DFT results

We ran r2SCAN+rVV10 on the (11-20) facet of rhombohedral Li1 O3 Os1 (R-3c) (7.6 Å film) and found that its work function is 5.3 eV.
When fluorine on the oxygen site ($\mathrm{F_{O}}$) (site 2 of 3) in β-Li$_3$PO$_4$ (1 in 16) is calculated with r2SCAN, the substitution energy is 1.9 eV.
When the (100) facet of monoclinic ordered Ge$_{0.25}$Si$_{0.75}$ (C2) (6.8 Å film, hydrogen-capped) is calculated with PBE, the distance between the film's outermost nuclei other than H is 4.659 Å and the shortest distance between two atoms other than H is 2.315 Å.
We ran PBEsol on monoclinic Al3 N3 P1 Y1 (Cm) and found that its volume is 14 Å³/atom.
We ran r2SCAN on InGa2Al2AsSb4 (C2) and found that its formation energy is -0.3 eV/atom.
When Ag (Fm-3m) is calculated with PBEsol, the density of states within about 0.4 eV of the Fermi level is 0.277 states/eV per atom, the Drude plasma energy (mean over directions) is 9.228 eV and the resistivity times mean free path, ρλ (mean over directions) is 8.322 10⁻¹⁶ Ω m². Measurements on it find a plasma energy of 9.1 eV (Drude, interband term separate).
We ran PET-MAD-S 1.6 (machine-learned potential) on hexagonal Au1 In1 Sn2 (P-6m2) and found that its formation energy is 0.0 eV/atom.
We ran PBEsol on trigonal Al3 As3 In3 P1 Sb2 (P31m) and found that its Vickers hardness (empirical estimate) is 4.387 GPa, its longitudinal speed of sound in a polycrystal is 4.544 km/s, its transverse speed of sound in a polycrystal is 2.472 km/s and its elastic Debye temperature is 274.0 K.
When the (11-20) surface of wurtzite InN (P63mc) (9.0 Å film) is calculated with PBEsol (remark: doubtful: it includes the strain energy of another functional's geometry), the surface energy is 1.4 J/m2.
When the (0001) facet of alpha-quartz-type BeF$_2$ (5.3 Å film) is calculated with PBE, the ionization energy is 9.6 eV.
We ran HSE06@PBE on the (10-10) facet of wurtzite GaN (P6$_3$mc) (11.2 Å film) and found that its theoretical smallest direct gap is 2.656 eV. Measurements on bulk GaN (P63mc) find a band gap of 3.34 eV.
When the (110) facet of InSb-I (9.1 Å film) is calculated with LDA, the electron affinity is 4.1 eV. In the lab, it shows an electron affinity of 4.59 eV (single crystal, (110) face, photoelectric threshold minus gap).
When a neutral vacancy on the sulfur sublattice ($\mathrm{V_{S}}$) in orthorhombic Au1 K1 S1 (Cmcm) (24-atom cell, from the pure elements) is calculated with revPBE+D3(BJ) (remark: doubtful: it includes the strain energy of another functional's geometry), the formation energy is 3.0 eV.
We ran HSE06@PBE on lead on the aluminum site ($\mathrm{Pb_{Al}}$) (site 1 of 2) in β-AlF$_3$ (1 in 6) and found that its theoretical widest gap near the Fermi level is 4.992 eV, its theoretical gap between filled and empty levels is 1.138 eV, its net spin moment of the cell is 0.986 μB and its largest spin moment on one atom is 0.316 μB. Experiment gives undoped AlF3 (R-3c) a band gap of 11.0 eV (approximate value).
When orthorhombic O1 Sn1 (Pmn2$_1$) is calculated with rev-vdW-DF2, the volume is 19 Å³/atom. Measurements on O1 Sn1 (P4/nmm) find a volume of 17.48 Å³/atom (diffraction).
We ran WC on CdBeSeTe (P3m1) and found that its theoretical widest gap near the Fermi level is 1.258 eV and its theoretical gap between filled and empty levels is 1.258 eV.
When Lu4Sb3P (Pm-3m) is calculated with RPBE (remark: doubtful: the k-points may have missed a band edge, or a crossing of bands), the theoretical gap between filled and empty levels is 0.041 eV.
We ran PBEsol on a neutral zirconium self-interstitial ($\mathrm{Zr_{i}}$) in rhombohedral C1 N1 Zr3 (R32) (30-atom cell) and found that its largest shift of a host atom is 1.141 Å.
When tetragonal C1 N1 Zr2 (P4/mmm) is calculated with LDA, the density of states within about 0.4 eV of the Fermi level is 0.254 states/eV per atom.
We ran PBEsol on a neutral niobium-on-tantalum antisite ($\mathrm{Nb_{Ta}}$) in trigonal N1 Nb1 Ta1 (P3m1) (27-atom cell) and found that its density of states within about 0.4 eV of the Fermi level is 0.415 states/eV per atom.
When orthorhombic C2 Ge2 Pb1 Si3 (Cmm2) is calculated with SCAN (remark: doubtful: it includes the strain energy of another functional's geometry), the formation energy is 0.5 eV/atom.
When cadmium on the aluminum site ($\mathrm{Cd_{Al}}$) in wurtzite AlN (P6$_3$mc) (1 in 36) is calculated with PBEsol, the theoretical widest gap near the Fermi level is 3.566 eV and the theoretical gap between filled and empty levels is 0.000 eV. Experiment gives undoped AlN (hexagonal, P63mc) a band gap of 6.0 eV.
We ran PBE on Ga3AlP4 (Cm) and found that its volume is 21 Å³/atom.
When Na3Sb (Immm) is calculated with PBE0@PBE, the theoretical band gap is 1.6 eV. When Na3Sb (hexagonal, Na3As type, P63/mmc) is measured, the band gap is 1.1 eV (n-type).